First-principles data

r2SCAN+rVV10 predicts that trigonal intermetallic Cs2PtHg in P-3m1 has a density of 6.98 g/cm^3, an energy above the convex hull of competing phases of -19 meV per atom, a cohesive energy of 2.33 eV/atom and a density of states at the Fermi level of 0.35 per eV per atom.

In experiments on Bi2O3 (P-421c), the volume is 16.88 Å³/atom (diffraction). In experiments on Bi2O3 (P21/c), the formation enthalpy is -576 kJ/mol (298 K). DFT (LDA) predicts that orthorhombic bismuth(III) oxide in Iba2 (compare: structure) has a volume in the local-density approximation of 16.31 A^3/atom and a LDA formation energy of -1.423 eV/atom.

r2SCAN+rVV10 gives cubic La3Ag3Sb4 (lanthanum silver antimonide) in I-43d a density of 7.74 g/cm^3, an energy above the convex hull of competing phases of 44 meV per atom and a cohesive energy of 4.25 eV/atom.

DFT-r2SCAN gives tetragonal LaTa3O9 (lanthanum tantalum oxide) in P4/mmm a formation enthalpy of -3.2 eV/atom.

r2SCAN+rVV10 predicts that cubic intermetallic Be13Al in Fm-3c has a volume of 9 A^3/atom.

DFT-HSE06 predicts that Na2PbO3 in C2/c has a calculated minimum direct energy gap of 2.01 eV.

HSEsol gives rhombohedral double perovskite Ba2BiO6Ta a magnetic moment per atom of 0.0 μB per atom.

DFT-r2SCAN predicts that hexagonal EuPdAs (europium palladium arsenide) in P63/mmc has a density of 8.33 g/cm^3, an energy above the convex hull of competing phases of -69 meV per atom, a cohesive energy of 4.21 eV/atom and a density of states at the Fermi level of 1.29 per eV per atom.

DFT-r2SCAN predicts that monoclinic HKNiSe2 in P21/m has a formation enthalpy of -0.6 eV/atom.

DFT-PBE gives orthorhombic HfMnP (hafnium manganese phosphide) in Pnma a volume of 14 A^3/atom.

DFT-r2SCAN gives monoclinic GdCuS2 (gadolinium copper sulfide) in P21/c a formation enthalpy of -1.6 eV/atom.

r2SCAN, on the structure from r2SCAN, of the electrons alone, at long wavelengths gives rhombohedral NaCoS2 (sodium cobalt sulfide) in R-3m a r2SCAN refractive index of 3.124 and a birefringence calculated with r²SCAN of 1.112.

DFT-HSE06 gives orthorhombic NaLiPdH4 (sodium lithium palladium hydride) in Pmmm a magnetic moment per atom of 0.0 μB per atom.

DFT-r2SCAN predicts that tetragonal Rb2NaLaSb2 (rubidium sodium lanthanum antimonide) in P-4m2 has a calculated band gap of 1.6 eV.

DFT-HSE06 gives BiF3 in I-4 a calculated band gap of 5.7 eV.

DFT-r2SCAN predicts that tetragonal Gd2Os2O11 (gadolinium osmium oxide) in I4/mmm has a maximum local moment m_max of 6.90 μ_B, a magnetisation μ0M of 0.00 T and an energy gain of the FM state over the most stable alternative spin configuration of -2 meV per magnetic atom.